orthorhombic MgSiN2 (+1.6% biaxial strain in the (001) plane, other dimensions held) was studied in M06-SX, where its calculated E_g (direct) equals 6.036 eV. Experiment gives MgSiN2 (Pna21) a smallest direct gap of 6.35 eV (film, optical transmittance).
Within DFT-r2SCAN, HgCu2Cl2Br2 (C2, No. 5) is found to have a calculated E_g (direct) of 0.293 eV.
SrCsH2F (P4/mmm, No. 123) (at 1.5 GPa) was studied in DFT-HSE06, where its calculated E_g (direct) equals 3.706 eV.
Within DD-r2SCANH, InBr2Cl (P1) is found to have a calculated E_g (direct) of 5.172 eV.
BeCdGe2As4 (I-4) (+2% uniaxial strain along [001], other dimensions held) was studied in DSH+SOC, where its calculated E_g (direct) equals 0.888 eV.
Within DFT-HSE06, ScZn3InO6 (R3m) is found to have a calculated E_g (direct) of 3.043 eV.
Within vdW-DF-cx, PtSnS2Se2 (Cm, No. 8) is found to have a calculated E_g (direct) of 1.018 eV.
GaBP2 (P-4m2, No. 115) (-1% uniaxial strain along [001]) was studied in DFT-PBEsol, where its calculated E_g (direct) equals 0.599 eV.
Within TASK, MgTe (P-3m1) is found to have a calculated E_g (direct) of 4.161 eV. Measurements on MgTe (F-43m) find a band gap of 3.5 eV (quoted in the Experimental column of Table 1).
Cu3AsS4 (P-43m, No. 215) was studied in HSE12 (remark: doubtful), where its calculated E_g (direct) equals 1.302 eV. Experiment gives Cu3AsS4 (Pmn21) a smallest direct gap of 1.44 eV (optical and photocurrent spectra).
Sr2PtSe (P4/mmm) was studied in DFT-HSE06, where its calculated E_g (direct) equals 1.775 eV.
ferroelectric NbLiO3 (R3c, No. 161) (+1% biaxial strain in the (11-20) plane) was studied in GW (G₀W₀@HSE06), where its calculated E_g (direct) equals 5.673 eV. In experiments on unstrained NbLiO3 (R3c), the smallest direct gap is 3.9 eV (single crystal, 298 K, direct transition).
CdZnS2 (Pmn21) was studied in DFT-HSE06, where its calculated E_g (direct) equals 2.540 eV.
Within B3LYP, GeSi3O8 (Pmmm, No. 47) is found to have a calculated E_g (direct) of 6.421 eV.
Ga2InScN4 (P2/m, No. 10) (+3% uniaxial strain along [001], other dimensions held) was studied in DFT-r2SCAN, where its calculated E_g (direct) equals 1.257 eV.
Sc4InAlN6 (C2/m) was studied in DFT-HSE06, where its calculated E_g (direct) equals 2.841 eV.
Zn2Cd3MgS6 (P3m1, No. 156) was studied in HSEsol, where its calculated E_g (direct) equals 2.418 eV.
Zn3CdS2Se2 (Pm, No. 6) was studied in HISS, where its calculated E_g (direct) equals 2.938 eV, its m_h* (harmonic average over directions) equals 0.391 m₀, its VRH shear modulus G equals 28.78 GPa, its aggregate Young's modulus Y (VRH) equals 75.88 GPa, its Poisson's ratio ν_H in the Hill approximation equals 0.318 and its aggregate compressional wave velocity V_P equals 4.689 km s⁻¹.
Within DFT-HSE06, Ga4In3P6As (R3m, No. 160) (-3% biaxial strain in the (0001) plane) is found to have a calculated E_g (direct) of 1.615 eV, an E(ε) − E(0) of 22.72 meV/atom and an average in-plane stress (σ_xx + σ_yy)/2 (tensile > 0) of -5.503 GPa.
Zn2CdSSe2 (Cm, No. 8) (+1% uniaxial strain along [100]) was studied in DFT-r2SCAN, where its calculated E_g (direct) equals 1.534 eV.
SnCa2GeAs4 (I-4, No. 82) was studied in DFT-PBEsol, where its calculated E_g (direct) equals 0.562 eV.
InLaO3 (P63/mmc, No. 194) was studied in DFT-r2SCAN, where its calculated E_g (direct) equals 2.949 eV.
AlCuSTe (Cc, No. 9) (+2% biaxial strain in the (001) plane) was studied in GW (G₀W₀@r2SCAN), where its calculated E_g (direct) equals 2.117 eV.
Within BLYP, SiGe (P3m1, No. 156) is found to have a calculated E_g (direct) of 0.161 eV.
Within r2SCAN+D3(BJ), TiHf2S4Se2 (P3m1, No. 156) is found to have a calculated E_g (direct) of 0.465 eV.
Bi2Mg4AsPO12 (Amm2, No. 38) was studied in DFT-HSE06, where its calculated E_g (direct) equals 4.956 eV.
Sc2MgGeO6 (R3, No. 146) was studied in B3PW91, where its calculated E_g (direct) equals 6.531 eV.
Within HSE03, AgSc2P2O (C2/m, No. 12) (on the lattice of La2AgP2O) is found to have a calculated E_g (direct) of 0.905 eV.
anatase TiO2 (I41/amd, No. 141) was studied in DFT-HSE06, where its calculated E_g (direct) equals 3.987 eV. In the lab, TiO2 (I41/amd) shows a smallest direct gap of 3.98 eV (anatase, experiment quoted from earlier work).
Cd2Pb3SeTe4 (R-3m, No. 166) was studied in PBEsol0, where its calculated E_g (direct) equals 1.604 eV.
Within DSH, TlRbBi2S4 (C2) is found to have a calculated E_g (direct) of 2.037 eV.
cubic RuTe2 (at 1 GPa) was studied in DFT-r2SCAN, where its calculated E_g (direct) equals 0.490 eV.